DFT (LDA) predicts that SrMn2As2 [P-3m1] (remark: in its own antiferromagnetic order) has a net magnetization of 0.00 Bohr magnetons per atom.

HSE06+D3 gives hcp CrH (remark: in its own antiferromagnetic order) a net magnetization of 0.00 Bohr magnetons per atom.

BLYP predicts that C14 Ru2Gd has a net magnetization of 2.26 Bohr magnetons per atom. Measurements on it find a saturation moment per atom of 2.1 μB (MgZn2 type, 0 K).

vdW-DF2 gives full-Heusler MnRu2Si (remark: in its own antiferromagnetic order) a net magnetization of 0.00 Bohr magnetons per atom.

PBE0 predicts that Cu4YBa2O8 [Cmmm, orthorhombic] has a net magnetization of 0.02 Bohr magnetons per atom.

r²SCANh gives monoclinic WO2 [P21/c, monoclinic] a net magnetization of 0.00 Bohr magnetons per atom.

DFT (PBEsol) gives Cr2SiO4 [Fddd, orthorhombic] (remark: it relaxed far from the starting structure; in its own antiferromagnetic order) a net magnetization of 0.00 Bohr magnetons per atom.

DFT (r2SCAN) predicts that alpha-PdTi (remark: in its own antiferromagnetic order) has a net magnetization of 0.00 Bohr magnetons per atom.

rev-vdW-DF2 gives Co2Sr2O5 [Ima2, orthorhombic] a net magnetization of 0.13 Bohr magnetons per atom.

RPBE gives Ni5Pr [P6/mmm, hexagonal] (remark: 4f moments left out) a net magnetization of 0.27 Bohr magnetons per atom.

DFT (PBE) gives trirutile Ta2CoO6 (remark: in its own antiferromagnetic order) a net magnetization of 0.00 Bohr magnetons per atom.

vdW-DF3-opt2 predicts that CuHgSe2O6 [P21/c, monoclinic] (remark: in its own antiferromagnetic order) has a net magnetization of 0.00 Bohr magnetons per atom.

DFT (r2SCAN) gives B2 RhY [Pm-3m, cubic] a net magnetization of 0.00 Bohr magnetons per atom.

rVV10 gives Sn3Sc5 [P63/mcm, hexagonal] a net magnetization of 0.00 Bohr magnetons per atom.

AM05 gives L12 ScPt3 [Pm-3m] a net magnetization of 0.00 Bohr magnetons per atom.

BEEF-vdW gives A15 V3Ge [Pm-3n] a net magnetization of 0.00 Bohr magnetons per atom.

HSEsol gives rock salt UN a net magnetization of 0.12 Bohr magnetons per atom.

r²SCAN+D4 predicts that hcp Gd has a net magnetization of 7.93 Bohr magnetons per atom. Experimentally, Gd (P63/mmc) has a saturation moment per atom of 7.63 μB (0 K).

DFT (LDA) predicts that Pd [Fm-3m, cubic] has a net magnetization of 0.00 Bohr magnetons per atom.

BEEF-vdW gives Cd2EuP2 [P-3m1, trigonal] a net magnetization of 1.40 Bohr magnetons per atom. In the lab, Cd2EuP2 (P-3m1) shows a saturation moment per atom of 1.38 μB (trigonal CaAl2Si2-type, 1.8 K, magnetometry).

MS2 gives FeAl2O4 [Fd-3m] (remark: in its own antiferromagnetic order) a net magnetization of 0.00 Bohr magnetons per atom.

revPBE+D3 gives V2GeC [P63/mmc] a net magnetization of 0.00 Bohr magnetons per atom.

vdW-DF-cx gives CoF2 [P42/mnm] (remark: in its own antiferromagnetic order) a net magnetization of 0.00 Bohr magnetons per atom.

B3LYP gives Fe4CaSb12 [Im-3, cubic] (remark: in its own antiferromagnetic order) a net magnetization of 0.00 Bohr magnetons per atom.

rVV10 gives A15 GaCr3 [Pm-3n, cubic] a net magnetization of 0.00 Bohr magnetons per atom.

r²SCAN-L gives iron pyrite (FeS2) a net magnetization of 0.00 Bohr magnetons per atom.

AM05 gives Mn2O3 [Pbca, orthorhombic] (remark: in its own antiferromagnetic order) a net magnetization of 0.00 Bohr magnetons per atom.

r²SCAN+D4 gives B20 CoSi a net magnetization of 0.00 Bohr magnetons per atom.

r²SCAN0 gives Ba2GdNbO6 [I4/m] a net magnetization of 0.70 Bohr magnetons per atom.

r²SCAN+rVV10 gives W3Eu2O12 [C2/c, monoclinic] a net magnetization of 0.71 Bohr magnetons per atom.

r²SCAN+D3 predicts that A15 Nb3Ge has a net magnetization of 0.12 Bohr magnetons per atom.

vdW-DF2 predicts that RhHf [Pm-3m, cubic] has a net magnetization of 0.00 Bohr magnetons per atom.